Calculations on Rb2Zn3(SeO3)4 [P21/c] with PBEsol yield a ΔEf of -1.26 eV/atom.
Calculations on cubic perovskite barium iridate with revTPSS yield a ΔEf of -1.52 eV/atom.
Calculations on RbOs2O6 [Fd-3m] with r²SCAN+D3 (remark: in its own antiferromagnetic order) yield a total magnetic moment per atom of 0.00 μB/atom.
With r²SCANh, we obtain for tungsten oxytetrachloride [I4] (remark: the highest of several in any direction) a longitudinal-optical (LO) phonon frequency at the Brillouin zone center of 951 cm-1.
With LC-ωPBE, we obtain for Ba2YInSe5 [Cmc21] (on the r2SCAN+rVV10 structure) a calculated electronic band gap of 6.62 eV. In experiments on Ba2YInSe5 (Cmc21), the band gap is 2.31 eV (powder, diffuse reflectance).
Calculations on Lu5Ge3 [P63/mcm] with MACE-MPA-0 (a learned potential that was trained on PBE), at its own relaxed structure and not DFT's yield a ΔEf of -0.81 eV/atom. When Lu5Ge3 (P63/mcm) is measured, the formation enthalpy is -745 kJ/mol (give or take 0.023, at 298 K).
With B3LYP, we obtain for Bi7O5F11 [C2] (remark: it relaxed far from the starting structure) a ΔEf of -2.10 eV/atom.
With LDA, we obtain for K2Te [Fm-3m] a ΔEf of -1.04 eV/atom.
Calculations on UAs2 [P4/nmm] with PBEsol yield a ΔEf of -0.62 eV/atom. Measurements on it find a formation enthalpy of -251 kJ/mol (298 K).
With optB86b-vdW, we obtain for stannite copper zinc germanium selenide [I-42m] a ΔEf of -0.33 eV/atom.
With BLYP, we obtain for β-germanium nitride a mean atomic volume of 13.1 A^3/atom.
Calculations on monoclinic thorium dicarbide with PBE yield a mean atomic volume of 15.6 A^3/atom. Experimentally, ThC2 (C2/c) has a volume of 14.69 Å³/atom (diffraction).
Calculations on zinc-blende aluminum phosphide [F-43m] with vdW-DF-cx yield a mean atomic volume of 20.6 A^3/atom.
With PBE, we obtain for T′-neodymium cuprate a ΔEf of -2.55 eV/atom.
Calculations on NaYbS2 [R-3m] with revPBE+D3 yield a ΔEf of -1.71 eV/atom.
Calculations on Li3NiCoMnO6 [C2] with r²SCAN+U yield a cell length a of 4.962 angstrom, a lattice constant b of 8.574 angstrom, a lattice parameter c of 5.014 angstrom and an interaxial angle β of 109.40 degrees.
With SCAN, we obtain for wakefieldite (cerium vanadate) a total magnetic moment per atom of 0.17 μB/atom.
Calculations on Co2FeSi [Fm-3m] with vdW-DF3-opt2 yield a spin moment at the Co site of 1.33 Bohr magnetons and a spin moment at the Fe site of 2.72 Bohr magnetons. In the lab, Co2FeSi (Fm-3m) shows an ordered moment of 1.2 μB (L2_1 full Heusler, for Co, 300 K, XMCD at L2) and an ordered moment of 2.6 μB (L2_1 full Heusler, for Fe, 300 K, XMCD at L2).
Calculations on cubic perovskite calcium zirconate with RPBE yield a mean atomic volume of 14.5 A^3/atom. Experimentally, it has a volume of 12.99 Å³/atom (diffraction).
Calculations on ScOs2 [P63/mmc] with r2SCAN yield a cell length a of 5.188 angstrom and a lattice parameter c of 8.499 angstrom. When ScOs2 (P63/mmc) is measured, a = 5.179, c = 8.484 Å (C14).
Calculations on GdFeO3-type barium zirconium sulfide with B3LYP (remark: of the electrons alone, at long wavelengths) yield a refractive index (RI) of 2.71 and a birefringence magnitude of 0.0180.
Calculations on SbAs [R3m] with MS2 yield a mean atomic volume of 25.1 A^3/atom. Experiment gives SbAs (R-3m) a volume of 25.35 Å³/atom (diffraction).
With LDA, we obtain for gamma′-Ni3Al [Pm-3m] a spin moment at the Ni site of 0.17 Bohr magnetons. When it is measured, the ordered moment is 0.075 μB (cubic Cu3Au type (L1_2), for Ni, magnetisation).
Calculations on SnNb2O6 [C2/c] with r2SCAN yield a cell length a of 17.175 angstrom, a lattice constant b of 4.894 angstrom, a lattice parameter c of 5.587 angstrom and an interaxial angle β of 91.39 degrees. When SnNb2O6 (C2/c) is measured, a = 17.12 Å (film, 20 nm, X-ray diffraction, on the paper's own axes).